crystal & symmetry & case & observed & functional & remark & highest-frequency Γ mode without LO–TO splitting [cm⁻¹] \\
\hline
Al5NiY & P4/mmm & - & - & PBEsol & without LO-TO splitting & 376 \\
AlCu2Ir & P4mm & - & - & PET-OMat-S (machine-learned potential) & without LO-TO splitting & 336 \\
Mg2S2Se3TeZn4 & C2 & - & - & PBEsol & without LO-TO splitting & 337 \\
AlCu3 & I4/mmm & - & - & SG4 & without LO-TO splitting & 297 \\
Zn2HfSnO6 & R3 & - & - & SevenNet-0+D3(BJ) (machine-learned potential) & without LO-TO splitting & 636 \\
AuSe2Tl & C2 & - & - & PBEsol & without LO-TO splitting & 193 \\
Br2CaH4Se2 & C2/m & - & - & AM05 & without LO-TO splitting & 2246 \\
CdHg3Te4 & I-42m & +2.25% shear strain between [001] and [110] & - & Stillinger-Weber (force field) & without LO-TO splitting & 187 \\
Ga2Al2N3Sb & C2 & - & - & PBEsol & without LO-TO splitting & 625 \\
MnO4Sr2 & I4/mmm & +2.4% biaxial strain in the (100) plane, other dimensions held & - & PBEsol & not the ground state; without LO-TO splitting & 502 \\
C2Mn2Sr & I4/mmm & - & - & MACE-MPA-0 (machine-learned potential) & without LO-TO splitting & 546 \\
ScGaZnO4 & R3m & +1.5% biaxial strain in the (0001) plane & - & PBEsol & without LO-TO splitting & 647 \\
D022 NbNi3 & - & - & - & HISS & without LO-TO splitting & 263 \\
BrLaO2Pb & I4mm & -1% biaxial strain in the (001) plane & - & PBEsol & without LO-TO splitting & 430 \\
TaNbAu3 & Cmcm & - & - & PBEsol & without LO-TO splitting & 199 \\
Cl2O2S & Fdd2 & - & - & HSE06+D3 & doubtful: it relaxed to a cell whose proportions differ from the given one's by over 8%; without LO-TO splitting & 1419 \\
L12 FePd3 & Pm-3m & - & - & SevenNet-l3i5 (machine-learned potential) & without LO-TO splitting & 214 \\
Ba5SSe4 & Immm & +0.8% uniaxial strain along [010] & - & r2SCAN & without LO-TO splitting & 195 \\
HfO8Si2Zr & I-4 & +2.4% biaxial strain in the (001) plane & unstrained HfO8Si2Zr (alloy, I41/amd): highest zone-centre phonon = 1014 cm⁻¹ (Raman spectroscopy) & PBEsol & without LO-TO splitting & 827 \\
BaO4Sr3 & Pm-3m & +2% biaxial strain in the (001) plane & - & SevenNet-0 (machine-learned potential) & without LO-TO splitting & 292 \\
GeSi & P6_3mc & +0.5% biaxial strain in the (10-10) plane & Si0.5Ge0.5 (diamond-type random alloy, Fd-3m): highest zone-centre phonon = 490 cm⁻¹ (film, 300 K, Raman scattering) & PBEsol & without LO-TO splitting & 403 \\
KInS2 & R-3m & - & - & SOGGA & without LO-TO splitting & 284 \\
Zn2Sc3InO8 & R-3m & - & - & r2SCAN & without LO-TO splitting & 624 \\
CdS2Se2Zn3 & Amm2 & - & - & PET-OMAD-S (machine-learned potential) & without LO-TO splitting & 300 \\